When BaMgF4 (Cmc21) is measured, the optical gap is 9.5 eV (absorption onset from transmission and excitation spectra).
Q: What does r2SCAN0 give for BaMgF4 in R-3m?
A: The calculated Eg (direct) is 9.082 eV.

Q: What does LDA give for orthorhombic ordered Hf0.5Zr0.5O2 in Pmmn?
A: The calculated Eg (direct) is 4.175 eV.

Q: What does TPSS give for trigonal ordered Ge0.25Si0.75O2 in P3?
A: The calculated Eg (direct) is 5.093 eV.

Q: What does HSE06@PBE give for trigonal ordered Hf0.5Zr0.5SSe in P3m1?
A: The calculated Eg (direct) is 2.266 eV.

Task: estimate the WC result for cubic calcium hafnate (P = 8 GPa).
Answer: calculated Eg (direct) 3.921 eV

In experiments on AlAs (F-43m), the smallest direct gap is 3.1 eV (300 K, at Gamma).
Q: What does GW (G0W0@PBE) give for zinc-blende AlAs in F-43m?
A: The calculated Eg (direct) is 2.732 eV.

Q: What does PBE0@PBE give for tetragonal ordered ZnS0.5Te0.5 in P-4m2 (-1.5% equibiaxial strain in (110))?
A: The calculated Eg (direct) is 2.464 eV.

Task: estimate the PW91 result for a sheet of zirconium diselenide.
Answer: calculated Eg (direct) 1.122 eV

Task: estimate the PBEsol result for Ca2NI in R-3m.
Answer: calculated Eg (direct) 2.345 eV

Experiment gives TaO2F (Pm-3m) an optical gap of 4.1 eV (powder, diffuse reflectance).
Q: What does SCAN give for tetragonal tantalum dioxyfluoride in P4/mmm?
A: The calculated Eg (direct) is 2.929 eV.

Task: estimate the PBEsol result for trigonal ordered Cd0.5Zn0.5S in P3m1.
Answer: calculated Eg (direct) 1.316 eV

Experiment gives Ta2O5 (Amm2) a band gap of 4.0 eV (powder, diffuse reflectance).
Task: estimate the PBE0@PBE result for Ta2O5 in Cmmm.
Answer: calculated Eg (direct) 5.205 eV

Q: What does HSE06@PBE give for CdSO4 in Cmcm (on the lattice of CaSO4)?
A: The calculated Eg (direct) is 5.238 eV.

Q: What does r2SCAN give for Ca2BiNbO6 in I4/m?
A: The calculated Eg (direct) is 2.339 eV.

Q: What does HSE06 give for In3PAsSb in Imm2?
A: The calculated Eg (direct) is 0.403 eV.

Task: estimate the PBE0@PBE result for ZrSn3Se8 in P-3m1 (-0.75% biaxial strain in the (0001) plane).
Answer: calculated Eg (direct) 2.086 eV

Q: What does PBE+D3(BJ) give for trigonal ordered Mg0.5Zn0.5Se0.75Te0.25 in P3m1 (keeping the Mg2Cd2Se3Te lattice)?
A: The calculated Eg (direct) is 0.576 eV.

Experiment gives unstrained SiO2 (P42/mnm) an optical gap of 8.75 eV (single crystal, 290 K, optical absorption threshold).
Q: What does HSE06@PBE give for SiO2 in P6222 (+1.5% uniaxial strain along [1-100], other dimensions held)?
A: The calculated Eg (direct) is 7.594 eV.

Q: What does r2SCAN+SOC give for a sheet of Sb2Te3 (remark: doubtful)?
A: The calculated Eg (direct) is 0.780 eV.

As measured, unstrained GaP (F-43m) has a smallest direct gap of 2.8 eV.
Q: What does GW (G0W0@PBE) give for zinc-blende gallium phosphide in F-43m (-3% equibiaxial strain in (001))?
A: The calculated Eg (direct) is 2.511 eV.

In the lab, C (Fd-3m) shows a smallest direct gap of 7.3 eV (diamond, Γ25'v to Γ15c).
Task: estimate the B3LYP result for cubic diamond (carbon).
Answer: calculated Eg (direct) 7.583 eV

Q: What does revPBE give for MgZn2S2Se in P3m1?
A: The calculated Eg (direct) is 1.632 eV.

Q: What does PBEsol give for trigonal TiSiC2 in P3m1?
A: The calculated Eg (direct) is 0.655 eV.

Q: What does WC give for orthorhombic barium lead tin oxide (BaPbSn2O6) in Amm2?
A: The calculated Eg (direct) is 1.288 eV.

Experiment gives GeS (Pnma) a smallest direct gap of 1.59 eV (single crystal, 295 K, photoreflectance).
Q: What does GW (G0W0@PBE) give for rock-salt germanium monosulfide in Fm-3m (remark: doubtful: the gap is so narrow that the bands may be crossed or inverted)?
A: The calculated Eg (direct) is 0.100 eV.

Q: What does HSE06 give for trigonal indium aluminum antimonide (InAl2Sb3) in P3m1?
A: The calculated Eg (direct) is 1.540 eV.

In the lab, unstrained CdAl2Se4 (I-4) shows a band gap of 3.08 eV (13 K, optical energy gap).
Q: What does PBE0@PBE give for defect chalcopyrite cadmium aluminum selenide in I-4 (under biaxial strain of +2.4% in the (001) plane, other dimensions fixed)?
A: The calculated Eg (direct) is 3.559 eV.

Q: What does r2SCAN give for tetragonal strontium yttrium silicide (SrY2Si2) in P4mm (+2% strain along the [001] axis, no transverse cell relaxation)?
A: The calculated Eg (direct) is 0.729 eV.

As measured, In0.5Ga1.5O3 (alloy, monoclinic beta-Ga2O3 type (dominant), C2/m) has a band gap of 4.55 eV (film).
Task: estimate the LDA result for rhombohedral ordered In0.5Ga1.5O3 in R3 (+1.5% equibiaxial strain in (0001)).
Answer: calculated Eg (direct) 2.358 eV

Task: estimate the PBE result for trigonal Pb2MgSe2Te in P-3m1.
Answer: calculated Eg (direct) 0.803 eV

Q: What does LDA give for trigonal ordered Hf0.5Zr0.5S1.5Se0.5 in P3m1 (+3.6% equibiaxial strain in (0001))?
A: The calculated Eg (direct) is 1.093 eV.

Task: estimate the PBE result for BaS2 in C2/c.
Answer: calculated Eg (direct) 1.581 eV